Computed values

2H-InAs
functional: PET-MAD-S 1.6+D3(BJ) (machine-learned potential)
G$_{H}$: 26.22 GPa
E$_{VRH}$: 68.39 GPa
second-order elastic constant C$_{11}$: 95.28 GPa
second-order elastic constant C$_{12}$: 44.34 GPa
second-order elastic constant C$_{13}$: 32.62 GPa
second-order elastic constant C$_{33}$: 114.4 GPa
experiment: InAs (F-43m): shear modulus 29.5 GPa (isotropic average of measured elastic constants), Young's modulus 74 GPa

BiIn2GaSe6 in R3
functional: SevenNet-0 (machine-learned potential)
G$_{H}$: 7.29 GPa
E$_{VRH}$: 20.83 GPa
second-order elastic constant C$_{11}$: 66.41 GPa
second-order elastic constant C$_{12}$: 50.13 GPa
second-order elastic constant C$_{13}$: 34.71 GPa
second-order elastic constant C$_{33}$: 64.28 GPa

monoclinic Hg$_{3}$S$_{2}$Se in Cc, no. 9
functional: MACE-MPA-0 (machine-learned potential)
G$_{H}$: 13.84 GPa
E$_{VRH}$: 37.65 GPa
Γ-point frequency of the computational cell's topmost phonon branch: 247.4 cm-1
energy relative to the ordered Imm2 structure: -0.201 meV per atom

Ni3Cu3Al2 in P-4m2
functional: EAM (force field)
G$_{H}$: 24.64 GPa
E$_{VRH}$: 65.33 GPa
second-order elastic constant C$_{11}$: 75.92 GPa
second-order elastic constant C$_{12}$: 50.32 GPa
second-order elastic constant C$_{13}$: 57.87 GPa
second-order elastic constant C$_{33}$: 81.22 GPa

monoclinic InB$_{4}$AlSb$_{6}$ in Cm, no. 8
functional: PET-OMAD-S (machine-learned potential)
G$_{H}$: 38.37 GPa
E$_{VRH}$: 97.92 GPa
Voigt-Reuss-Hill Poisson ratio ν$_{VRH}$: 0.276
empirical Vickers hardness estimate: 5.794 GPa
isotropic aggregate V$_{P}$: 4.630 km s⁻¹
transverse elastic wave velocity in the polycrystal: 2.575 km s⁻¹

rhombohedral IrNiSi$_{4}$ in R$\bar{3}$m, no. 166
functional: MACE-MPA-0 (machine-learned potential)
G$_{H}$: 35.46 GPa
E$_{VRH}$: 99.43 GPa
second-order elastic constant C$_{11}$: 202.9 GPa
second-order elastic constant C$_{12}$: 143.2 GPa
second-order elastic constant C$_{13}$: 147.7 GPa
second-order elastic constant C$_{33}$: 252.7 GPa

hexagonal InBNP in P$\bar{6}$m2, no. 187
functional: PBE+D3
remark: doubtful
G$_{H}$: 25.81 GPa
E$_{VRH}$: 68.26 GPa
second-order elastic constant C$_{11}$: 295.2 GPa
second-order elastic constant C$_{12}$: 171.5 GPa
second-order elastic constant C$_{13}$: 1.26 GPa
second-order elastic constant C$_{33}$: 23.20 GPa

rhombohedral TiTa$_{2}$Nb$_{2}$N$_{5}$ in R$\bar{3}$m, no. 166
functional: PET-OMat-S (machine-learned potential)
G$_{H}$: 87.19 GPa
E$_{VRH}$: 236.9 GPa
second-order elastic constant C$_{11}$: 390.2 GPa
second-order elastic constant C$_{12}$: 178.7 GPa
second-order elastic constant C$_{13}$: 258.0 GPa
second-order elastic constant C$_{33}$: 350.0 GPa

cubic CaMgS$_{2}$ in Fd$\bar{3}$m, no. 227
functional: PET-MAD-S 1.6 (machine-learned potential)
G$_{H}$: 44.92 GPa
E$_{VRH}$: 110.9 GPa
Γ-point frequency of the computational cell's topmost phonon branch: 323.4 cm-1
energy relative to the ordered R$\bar{3}$m structure: 0.452 meV per atom
Voigt-Reuss-Hill Poisson ratio ν$_{VRH}$: 0.234
isotropic aggregate V$_{P}$: 7.011 km s⁻¹

erlichmanite (OsS$_{2}$)
functional: DFT-r2SCAN
G$_{H}$: 151.7 GPa
E$_{VRH}$: 366.6 GPa
second-order elastic constant C$_{11}$: 491.6 GPa
second-order elastic constant C$_{12}$: 68.69 GPa
second-order elastic constant C$_{44}$: 121.1 GPa
Voigt-Reuss-Hill Poisson ratio ν$_{VRH}$: 0.209

tetragonal ordered Hf$_{0.5}$Zr$_{0.5}$C in P4/mmm, no. 123, on the lattice of HfTiC2
functional: PET-MAD-S 1.6 (machine-learned potential)
G$_{H}$: 212.8 GPa
E$_{VRH}$: 525.4 GPa
second-order elastic constant C$_{11}$: 589.1 GPa
second-order elastic constant C$_{12}$: 264.1 GPa
second-order elastic constant C$_{13}$: 129.8 GPa
second-order elastic constant C$_{33}$: 741.5 GPa

body-centered cubic Na
functional: PET-OMat-S (machine-learned potential)
G$_{H}$: 2.63 GPa
E$_{VRH}$: 7.10 GPa
second-order elastic constant C$_{11}$: 8.94 GPa
second-order elastic constant C$_{12}$: 7.43 GPa
second-order elastic constant C$_{44}$: 5.63 GPa
Voigt-Reuss-Hill Poisson ratio ν$_{VRH}$: 0.351
experiment: shear modulus 2.53 GPa, Young's modulus 6.8 GPa (bcc), C11 7 GPa (single crystal, 300 K), C12 6.22 GPa (bcc, single crystal), C44 4.2 GPa (cubic, single crystal, 298 K, adiabatic), Poisson's ratio 0.32 (polycrystal)

monoclinic Ta$_{4}$Nb$_{4}$As$_{3}$P$_{5}$ in Pm, no. 6
functional: PET-MAD-S 1.6 (machine-learned potential)
G$_{H}$: 99.17 GPa
E$_{VRH}$: 248.3 GPa

cubic MnFe$_{3}$ in Pm$\bar{3}$m, no. 221
functional: MACE-MPA-0 (machine-learned potential)
G$_{H}$: 95.92 GPa
E$_{VRH}$: 219.7 GPa
second-order elastic constant C$_{11}$: 177.6 GPa
second-order elastic constant C$_{12}$: 65.94 GPa
second-order elastic constant C$_{44}$: 137.8 GPa
Voigt-Reuss-Hill Poisson ratio ν$_{VRH}$: 0.145

tetragonal Fe$_{4}$PtNi$_{3}$ in I4/mmm, no. 139
functional: EAM (force field)
G$_{H}$: 49.79 GPa
E$_{VRH}$: 135.3 GPa
second-order elastic constant C$_{11}$: 271.9 GPa
second-order elastic constant C$_{12}$: 57.79 GPa
second-order elastic constant C$_{13}$: 145.0 GPa
second-order elastic constant C$_{33}$: 194.9 GPa

Nb2S5 in Pbam
functional: PET-MAD-S 1.6 (machine-learned potential)
G$_{H}$: 9.95 GPa
E$_{VRH}$: 24.60 GPa
relative energy E$_{rel}$ (reference: Cmmm structure): -22.05 meV per atom

monoclinic K$_{2}$MgSnF$_{6}$ in C2/m, no. 12
functional: DFT-PBE
G$_{H}$: 17.60 GPa
E$_{VRH}$: 46.26 GPa
Voigt-Reuss-Hill Poisson ratio ν$_{VRH}$: 0.314
isotropic aggregate V$_{P}$: 4.351 km s⁻¹
transverse elastic wave velocity in the polycrystal: 2.266 km s⁻¹

tetragonal MnCuTe$_{2}$ in P4/mmm, no. 123
functional: PET-OMat-S (machine-learned potential)
G$_{H}$: 19.74 GPa
E$_{VRH}$: 52.91 GPa
second-order elastic constant C$_{11}$: 84.40 GPa
second-order elastic constant C$_{12}$: 48.73 GPa
second-order elastic constant C$_{13}$: 28.95 GPa
second-order elastic constant C$_{33}$: 113.8 GPa

Ga3Al3P5Sb in P3m1
functional: GFN1-xTB (tight binding)
G$_{H}$: 30.73 GPa
E$_{VRH}$: 80.35 GPa
second-order elastic constant C$_{11}$: 111.4 GPa
second-order elastic constant C$_{12}$: 56.78 GPa
second-order elastic constant C$_{13}$: 36.15 GPa
second-order elastic constant C$_{33}$: 144.8 GPa

rhombohedral HgZnSTe in R3m, no. 160
functional: Stillinger-Weber (force field)
G$_{H}$: 22.19 GPa
E$_{VRH}$: 60.61 GPa
second-order elastic constant C$_{11}$: 112.6 GPa
second-order elastic constant C$_{12}$: 64.63 GPa
second-order elastic constant C$_{13}$: 56.34 GPa
second-order elastic constant C$_{33}$: 100.7 GPa

Ti3Cu in Pm-3n
functional: EAM (force field)
G$_{H}$: 26.43 GPa
E$_{VRH}$: 72.61 GPa
second-order elastic constant C$_{11}$: 210.5 GPa
second-order elastic constant C$_{12}$: 38.65 GPa
second-order elastic constant C$_{44}$: 8.55 GPa
Voigt-Reuss-Hill Poisson ratio ν$_{VRH}$: 0.374

monoclinic CoIrSi$_{2}$ in P2$_{1}$, no. 4
functional: PET-OMat-S (machine-learned potential)
G$_{H}$: 80.08 GPa
E$_{VRH}$: 215.6 GPa

tetragonal V$_{3}$Fe$_{3}$Co$_{2}$ in P$\bar{4}$m2, no. 115
functional: PET-OMat-S (machine-learned potential)
G$_{H}$: 80.15 GPa
E$_{VRH}$: 211.2 GPa
second-order elastic constant C$_{11}$: 316.2 GPa
second-order elastic constant C$_{12}$: 107.3 GPa
second-order elastic constant C$_{13}$: 153.7 GPa
second-order elastic constant C$_{33}$: 275.5 GPa

orthorhombic TaRuO$_{4}$ in Cmmm, no. 65
functional: CHGNet 0.3.0 (machine-learned potential)
G$_{H}$: 38.11 GPa
E$_{VRH}$: 107.0 GPa
Voigt-Reuss-Hill Poisson ratio ν$_{VRH}$: 0.404
isotropic aggregate V$_{P}$: 5.347 km s⁻¹
transverse elastic wave velocity in the polycrystal: 2.148 km s⁻¹
θ$_{D}$ from elastic constants: 320.0 K